Computed values

| Formula | Symmetry | Theory | Result | expt. |
|---|---|---|---|---|
| CaYCo2Al | Imm2 | r²SCAN | energy of formation -0.1 eV/atom | - |
| UPdSn | P63/mmc | TASK | density of states within about 0.2 eV of the Fermi level 0.994 states/eV per atom; spin polarisation near the Fermi level 69.73 %; largest spin moment on one atom 3.016 μB | UPdSn (antiferromagnetic phase, P63mc): ordered moment = 2 μB (for U) |